Computed values

## LaPu2O6 [Immm]
r²SCAN results
maximum atomic magnetic moment μ_max: 3.29 μ_B
volume magnetization μ0M: 0.00 T
magnitude of the spin polarisation P at the Fermi energy: 0.00 %
E(lowest non-FM order) − E(FM): -7 meV per magnetic atom

## SrNiN [Pnma]
r²SCAN results
ρ: 5.11 g/cm³
formation energy ΔEcp relative to the most competing phases: -36 meV/atom
cohesive energy Ec: 4.40 eV per atom
D(EF): 0.07 per eV per atom

## 2H-silicon carbide
r2SCAN+rVV10 results
G-modulus: 201 GPa
Young's modulus E: 467 GPa
experiment: SiC (hexagonal (α), P63mc): shear modulus 168.3 GPa (293 K); SiC (phase not stated): Young's modulus 440 GPa (ceramic, highly dense)

## lithium zinc antimonide [F-43m]
r²SCAN results
magnetization M: 0.00 μB/atom

## strontium aluminum niobate [Fm-3m]
r²SCAN results
G-modulus: 117 GPa
Young's modulus E: 290 GPa

## stishovite (silicon dioxide), (100) facet
r²SCAN results
ionisation energy: 8.93 eV
experiment: SiO2 (amorphous): ionisation energy 9.4 eV

## In2Te3 [Imm2]
HSE06 results
calculated direct band gap: 0.98 eV
experiment: In2Te3 (F-43m): smallest direct gap 1.14 eV (298 K)

## orthorhombic YFeO3 [Pnma]
r2SCAN+U results
ΔEf: -2.87 eV per atom

## SrV2O5 [Pmmn]
HSE06 results
magnetization M: 0.00 μB/atom

## zirconium tin carbide MAX phase, (10-10) facet
r²SCAN results
electron work function: 3.74 eV

## Ca2NdRuO6 [Pc], (111) facet
r²SCAN results
specific surface energy: 1.29 J/m^2

## yttrium indium oxide [P63/mmc]
r2SCAN+rVV10 results
calculated energy band gap: 2.62 eV
experiment: YInO3 (P63cm): band gap 3.8 eV (powder, diffuse reflectance edge)

## TiVO3 [R-3]
r²SCAN results
calculated energy band gap: 0.62 eV

## HfTi2N [Cmmm]
r²SCAN results
bulk modulus: 157 GPa

## CoGa2 [I4/mcm]
r2SCAN+rVV10 results
mean atomic volume: 13.9 Å³/atom

## CsInH4 [I41/amd]
HSE06 results
calculated direct band gap: 5.23 eV

## FePd6Au [P4/mmm]
r²SCAN results
ρ: 12.36 g/cm³
formation energy ΔEcp relative to the most competing phases: 4 meV/atom
cohesive energy Ec: 4.21 eV per atom
D(EF): 0.77 per eV per atom

## Y3ZnN [Pnma], (001) surface
r²SCAN results
electron work function: 2.55 eV

## ZrP2Se6 [R3]
diffusion Monte Carlo on cohesion (with LDA's fixed nodes, against r2SCAN+rVV10) results
cohesive energy correction ΔE_coh from diffusion quantum Monte Carlo: -0.16 eV per atom

## Sc5SbS4 [Immm]
r²SCAN results
bulk modulus: 95 GPa

## Rb2NaAsF6 [Fm-3m]
HSE06 results
calculated energy band gap: 5.99 eV

## beta-PbO [Pbcm]
r2SCAN+rVV10 results
magnetization M: 0.00 μB/atom

## Ti3MoB4 [Pm]
r²SCAN results
G-modulus: 205 GPa
Young's modulus E: 480 GPa

## TiGeO4 [Cmmm]
r²SCAN results
magnetization M: 0.00 μB/atom